Calculations on MoNbTi in Imma, No. 74 with PBEsol (remark: without LO-TO splitting) yield a highest zone-center phonon frequency of 356 cm⁻¹.

Calculations on Sn₂Ni₂BaO₇ in I4/mmm, No. 139 with HSE06 (remark: not the ground state) yield a volume of 12.2 Å³ per atom.

With PBEsol, we obtain for Zn₂Cd₃Se₂Te₃ in Imm2, No. 44 (+2% biaxial strain in the (010) plane, other dimensions held) an energy relative to the unstrained cell of 7.687 meV/atom and a mean in-plane stress, positive in tension of 2.031 GPa.

With PBEsol, we obtain for GaCa₂IO₆ in R3, No. 146 a shear modulus (Hill average) of 31.46 GPa, a Young's modulus (Hill average) of 79.90 GPa, an elastic constant C11 of 147.8 GPa, an elastic constant C12 of 62.94 GPa and an elastic constant C13 of 29.68 GPa.

With LDA+U, we obtain for copper selenophosphate in I-42m, No. 121 (remark: doubtful) a static dielectric constant of 12.5.

Calculations on AgBS2 in C2/c (-3% biaxial strain in the (001) plane) with rVV10 yield a volume of 19.2 Å³ per atom.

Calculations on beta-bismuth arsenate with PBEsol yield a volume of 12.7 Å³ per atom. In the lab, BiAsO4 (I41/a) shows a volume of 12.58 Å³/atom (diffraction).

With r2SCAN, we obtain for MgIr3 in Imm2 (at 6 GPa) a volume of 14.1 Å³ per atom.

With vdW-DF3-opt1, we obtain for ZnNaRbO₂ in C2/c, No. 15 (on the lattice of KNaZnO2) a calculated band gap of 2.04 eV.

Calculations on Ni₃Ti₂ZrSi₃ in P3m1, No. 156 with HSE06 yield a calculated band gap of 0.98 eV.

With r2SCAN, we obtain for Tl₂KCsO₂ in Cm, No. 8 (remark: without LO-TO splitting) a highest zone-center phonon frequency of 371 cm⁻¹.

Calculations on TlYSTe in R3m, No. 160 with r2SCAN yield a lowest optical phonon at the zone centre (negative if imaginary) of 45.73 cm⁻¹, a mean lattice thermal conductivity at 300 K of 1.319 W/(m K), a lattice thermal conductivity across the c axis at 300 K of 1.593 W/(m K) and a mean lattice thermal conductivity at 300 K with a single isotope of each element of 1.323 W/(m K).

With PET-OMat-S (machine-learned potential), we obtain for GeSi₁₃ in R3m, No. 160 (remark: without LO-TO splitting) a highest zone-center phonon frequency of 502 cm⁻¹.

With mBEEF, we obtain for TaSr₂RbO₅ in Immm, No. 71 a formation energy of -2.97 eV per atom.

Calculations on Nb₂Si in I4/mcm, No. 140 with HSE06 yield a volume of 16.1 Å³ per atom.

Calculations on GaCdZnNaO₄ in I-4, No. 82 with vdW-DF3-opt2 yield a mean electron effective mass of 0.20 electron masses.

With r2SCAN, we obtain for Rh₂IrRuCa₄N₄ in Fmmm, No. 69 a mean distance from Ru to its 2 nearest neighbours of 1.861 Å.

Calculations on Au₄ScZr₃ in I4mm, No. 107 with HSE06 yield a transverse speed of sound in a polycrystal of 2.235 km/s and an elastic Debye temperature of 274.6 K.

With BEEF-vdW, we obtain for Zn₂Cd₂S₃Se in Cmm2, No. 35 a bulk modulus of 55 GPa.

With rev-vdW-DF2, we obtain for Mo₂TiTaSi₄ in Pm, No. 6 (remark: doubtful: it includes the strain energy of another functional's geometry) a formation energy of -0.37 eV per atom.

Calculations on TiZrHfS₆ in Cm, No. 8 with HSE06+D3(BJ) yield a hole mass (harmonic mean over directions) of 0.552 m_e, a shear modulus (Hill average) of 34.08 GPa, a Young's modulus (Hill average) of 82.47 GPa, a highest zone-centre vibration of the computed cell of 369.7 cm⁻¹ and a Poisson's ratio (Hill average) of 0.210.

Calculations on Al₆Zr₂Sc in P6/mmm, No. 191 with HISS yield a calculated band gap of 0.00 eV.

With rigid-ion Morse (force field), we obtain for BaMg2O3 in Immm a volume of 13.3 Å³ per atom.

With HSE06, we obtain for HgMgSe₂ in I-42d, No. 122 (+1% uniaxial strain along [001]) a lattice constant a of 6.019 Å, a lattice constant c of 12.31 Å, a density of 5.699 g/cm³, a mean distance to the nearest neighbour of 2.604 Å, a shortest distance from Se to its first shell of neighbours of 2.580 Å and a longest distance from Se to its first shell of neighbours of 2.675 Å.